First-principles data

Q: What does HSE12 give for a (110) slab of AlCoTi in No. 63 (10.9 Å thick film)?
A: The computed E_gap is 0.00 eV.

Q: What does DFT (LDA) give for the neutral silicon vacancy (site 6 of 7) in GeSi₁₃ in No. 44 (70-atom supercell, Ge-rich conditions) (remark: doubtful: it includes the strain energy of another functional's geometry)?
A: The defect formation energy is 3.23 eV.

Q: What does PET-OMAD-S (machine-learned potential) give for a bismuth substitutional on silicon in InLa₂Si₂ in No. 127 (1-in-12 replacement)?
A: The energy of substitution is 0.51 eV.

Task: estimate the DFT-r2SCAN result for a (112̄0) slab of FrLuSe₂ in No. 166 (4.1 Å thick film).
Answer: computed minimum direct band gap 2.941 eV

Q: What does r2SCAN+rVV10 give for Sn substituting for Si in CuSiO3 in Pmma (1 in 6) (remark: not the ground state)?
A: The computed largest Eg near the Fermi energy is 1.168 eV.
In the lab, undoped CuSiO3 (dehydrated dioptase, R-3) shows a band gap of 3.52 eV (powder, 300 K, UV-VIS reflectance).

Task: estimate the HISS result for a (001) film of Ag₃Au₂Zn₆ (ca. 10 Å thick, in the ordered crystal's own setting, outermost Au sites occupied by Cu).
Answer: work function φ 4.37 eV

Task: estimate the PBEsol+DMFT result for F₄LiMn in No. 14.
Answer: computed E_gap 3.58 eV

Q: What does DFT-PBEsol give for the neutral zinc vacancy (site 1 of 3) in Cd₃HgS₇Zn₃ in No. 160 (cell size N_atoms = 42) (remark: doubtful)?
A: The total magnetization of the cell is 0.149 μ_B and the largest local magnetic moment (spin contribution) is 0.022 μ_B.

Q: What does DFT-PBEsol give for AlCaInMg₅ in No. 15?
A: The crystallographic density Dx is 2.714 g/cm^3, the nearest-neighbor distance averaged over all atoms is 2.963 Å and the avg. distance from Al to its 9 NNs is 3.032 Å.

Q: What does r2SCAN+rVV10 give for a chlorine substitutional on fluorine (next to 1 Co) in BiCo₂F₉ in No. 150 (1-in-27 replacement) (remark: not the ground state; doubtful: the cells may differ in a second way, such as a distortion that only some of them made, so their differences needn't come from the stated change)?
A: The energy of substitution is 1.03 eV.

Task: estimate the DFT-HSE06 result for the (110) surface of Li3NbO4 in Pmn21 (8.5 Å film).
Answer: computed E_gap 6.57 eV

Q: What does PET-OMAD-S (machine-learned potential) give for the neutral tellurium self-interstitial in Cu₂Te in No. 12 (24-atom supercell, Cu-rich conditions) (remark: doubtful: it includes the strain energy of another functional's geometry)?
A: The defect formation energy is 1.75 eV.

Q: What does DFT (LDA) give for the neutral zirconium vacancy (next to 2 Ge and 4 Si) in GeSiZr₃ in No. 12 (cell size N_atoms = 30)?
A: The mean density of states in a window of roughly ±0.4 eV centred on EF is 0.737 states/eV per atom.

Task: estimate the DFT-r2SCAN result for the neutral scandium vacancy (next to 6 Al, 2 Ir and 6 Sc) in Al₃IrSc₄ in No. 47 (cell size N_atoms = 32).
Answer: average outward breathing displacement of the defect's nearest neighbours -0.127 Å and max. displacement of host atoms 0.639 Å

Task: estimate the DFT-PBEsol result for a (101̄1) slab of MnPt₂Sn₄ in No. 166 (11.1 Å thick film).
Answer: work function φ 4.32 eV

Q: What does HSEsol give for a (101̄0) slab of Cr₄Mo₃V₂ in No. 164 (3.6 Å thick film)?
A: The work function φ is 4.02 eV.

Q: What does HISS give for the (010) surface of MoSi3C4 in Cm (4.6 Å film) (remark: doubtful)?
A: The computed minimum direct band gap is 0.612 eV.

Task: estimate the DFT-PBEsol result for a neutral aluminum-on-gallium antisite defect (next to 4 Sb) in AlAs₂Ga₄Sb₃ in No. 8 (30-atom cell, chemical potentials of the pure elements).
Answer: defect formation energy 0.03 eV

Task: estimate the DFT-r2SCAN result for GeNTi₂ in No. 166.
Answer: mean density of states in a window of roughly ±0.4 eV centred on EF 0.649 states/eV per atom

Q: What does DFT-HSE06 give for a silicon substitutional on oxygen in CdIn₂O₄ in No. 141 (1-in-16 replacement) (remark: doubtful: the moment doesn't fit the electron count, so bands are partly filled on this k-mesh)?
A: The computed largest Eg near the Fermi energy is 1.221 eV, the computed highest occupied to lowest unoccupied eigenvalue gap is 0.000 eV, the total magnetization of the cell is 1 μ_B and the largest local magnetic moment (spin contribution) is 0.230 μ_B.

Q: What does rVV10 give for a neutral Sn-on-Te antisite in HfSnS2Te2 in P-3m1 (24-atom cell)?
A: The mean density of states in a window of roughly ±0.4 eV centred on EF is 0.483 states/eV per atom.

Q: What does DFT-HSE06 give for Pt4Cu5 in I4/mmm (remark: doubtful: it includes the strain energy of another functional's geometry)?
A: The heat of formation is -0.16 eV per atom.

Task: estimate the DFT-r2SCAN result for a (101̄1) slab of hexagonal NTa₂ in No. 162 (6.7 Å thick film).
Answer: specific surface energy 3.05 J m⁻²

Task: estimate the DFT-r2SCAN result for Mo substituting for Ti in TiIrRhIn in I-4m2 (1 in 8) (remark: doubtful).
Answer: total magnetization of the cell 1.334 μ_B

Q: What does DFT-HSE06 give for a phosphorus substitutional on oxygen (site 2 of 2) in MgO₃Se in No. 62 (1-in-24 replacement)?
A: The computed largest Eg near the Fermi energy is 1.979 eV, the computed highest occupied to lowest unoccupied eigenvalue gap is 1.940 eV, the total magnetization of the cell is 1 μ_B and the largest local magnetic moment (spin contribution) is 0.343 μ_B.

Q: What does HLE17 give for a (001) slab of HfS₂ in No. 227 (7.7 Å thick film)?
A: The CBM depth below vacuum is 6.07 eV.

Task: estimate the HISS+SOC result for a (001) slab of ClO₃PbV in No. 62 (3.6 Å thick film).
Answer: computed minimum direct band gap 3.908 eV
As measured, bulk ClO3PbV (Pnma) has a band gap of 2.25 eV (powder, diffuse reflectance).

Task: estimate the r2SCAN+rVV10 result for Ta3WS7Se in Cm.
Answer: a 5.722 Å, b-axis length 3.304 Å and c 24.79 Å

Q: What does DFT-r2SCAN give for the neutral gold vacancy (12-fold site) in Au₅GaSc₆ in No. 12 (cell size N_atoms = 36)?
A: The average outward breathing displacement of the defect's nearest neighbours is -0.028 Å and the max. displacement of host atoms is 0.203 Å.

Q: What does DFT-HSE06 give for Pt₂TiZn₂ in No. 12?
A: The computed E_gap is 0.00 eV.

Task: estimate the DFT-PBEsol result for MnNi₃Se₆ in No. 148.
Answer: heat of formation -0.35 eV per atom

Task: estimate the DFT-r2SCAN result for a sheet of InO₃Sb in No. 148 (2L).
Answer: hole effective mass (harmonic mean over directions) 2.064 m₀